Calculated properties

According to r²SCAN, Hf$_2$MoPtSi$_2$ (Pmn2$_1$) has a mean atomic volume of 16.3 Å³/atom. At the HSE03 level, Zr3FeCu (C2/m) shows a calculated bandgap energy of 0.00 eV. According to HSE, NbSe$_4$ (C2/c) (remark: doubtful: the cell's symmetry or starting geometry may have kept it from a lower structure) has a density of states within about 0.4 eV of the Fermi energy of 0.192 states/eV per atom. According to r²SCAN, a neutral Ba interstitial in BaAlGeF (P4/nmm) (32-atom cell) has a calculated E$_{LUMO}$ − E$_{HOMO}$ of 0.000 eV. At the HISS level, a (010) slab of CsRbAuP (Ama2) (d$_{slab}$ = 11.4 Å) shows a calculated bandgap energy of 0.00 eV. According to GGA-PBEsol, a (110) slab of NbRhAl$_2$ (P4/mmm) (d$_{slab}$ = 8.3 Å) has a density of states within about 0.2 eV of the Fermi energy of 0.636 states/eV per atom. At the r2SCAN+rVV10+SOC level, a (110) slab of Hf$_2$ZrIrN (Cmcm) (d$_{slab}$ = 6.2 Å) (remark: doubtful) shows a density of states within about 0.2 eV of the Fermi energy of 0.430 states/eV per atom. According to r2SCAN+rVV10, a neutral Zn-on-Be antisite (Zn_{Be}) in BaBe2ZnB2O6F2 (P-3) (pure-element reservoirs, 42-atom supercell) has a formation enthalpy of 3.65 eV. At the HSE level, the (110) surface of CaMgYZn (P4mm) (12.6 Å film) shows a density of states within about 0.2 eV of the Fermi energy of 0.726 states/eV per atom. At the r²SCAN level, the (110) surface of LaNi3Zn2 (Cmcm) (18.4 Å film) shows a specific surface energy of 1.37 J/m2. At the GGA-PBEsol level, Mg$_{10}$Ag$_{12}$CdPb (C2/m) shows a mean atomic volume of 18.1 Å³/atom. According to r²SCAN, a neutral oxygen vacancy defect (Vac$_\text{O}$) in Na$_2$TlNbO$_4$ (I-42m) (32-atom supercell) has an optical transition energy (median) of 6.521 eV. According to GAM, a neutral cobalt-on-zirconium antisite defect (Co$_\text{Zr}$) (14-fold site) in Zr$_6$CoSe$_2$ (P31m) (27-atom supercell) has a density of states within about 0.4 eV of the Fermi energy of 0.790 states/eV per atom, a degree of spin polarisation around E$_F$ of -9.30 %, a net μ$_{spin}$ per cell of 1.91 Bohr magnetons and a highest spin magnetic moment among all atomic sites of 1.703 Bohr magnetons. According to PET-OMat-S (machine-learned potential), the (001) surface of Y2Al (Pnma) (4.7 Å film) has a specific surface energy of 1.14 J/m2. According to r²SCAN, Sr2CoWO6 (P21/c) has a density of states within about 0.4 eV of the Fermi energy of 0.052 states/eV per atom, a degree of spin polarisation around E$_F$ of -99.61 % and a highest spin magnetic moment among all atomic sites of 2.657 Bohr magnetons. As measured, it has an ordered moment of 2.35 μB (powder, for Co, 4 K, neutron diffraction). At the PBEsol0 level, I substituting for S (site 2 of 3) in Sb4S3SeTe2 (R3m) (16.7% I) shows a calculated E$_{LUMO}$ − E$_{HOMO}$ of 0.000 eV and a highest spin magnetic moment among all atomic sites of 0.184 Bohr magnetons. At the PET-OMAD-S (machine-learned potential) level, MgIrZn$_2$ (Fmmm) shows a mean atomic volume of 14.2 Å³/atom. At the PET-OMat-S+D3(BJ) (machine-learned potential) level, wurtzite MnSe (remark: not the ground state) shows a mean atomic volume of 24.9 Å³/atom. In the lab, it shows a volume of 24.70 Å³/atom (diffraction). According to r2SCAN+rVV10, CrGaS$_3$ (Cmc2$_1$) has a hole effective mass (harmonic mean over directions) of 1.443 m_e and a highest spin magnetic moment among all atomic sites of 3.038 Bohr magnetons. At the GGA-PBEsol level, the (110) surface of TaIr (P4/mmm) (4.0 Å film) shows a specific surface energy of 3.15 J/m2. According to GGA-PBEsol, Ca2Ti3O8 (C2/m) has a calculated smallest direct gap of 3.013 eV. According to r²SCAN, cadmium replacing indium (Cd$_\text{In}$) in Y$_2$ZrInC (P4/mmm) (1 out of 6) has an energy of substitution of 0.89 eV. At the HISS+SOC level, the (11-20) surface of RbLi2SbBr6 (No. 148) (10.3-Å-thick slab) (remark: doubtful: it includes the strain energy of another functional's geometry) shows a specific surface energy of 0.12 J/m2. According to DFT-LDA, La$_8$SnBi$_3$Te$_4$ (R-3m) has a density of states within about 0.4 eV of the Fermi energy of 0.475 states/eV per atom.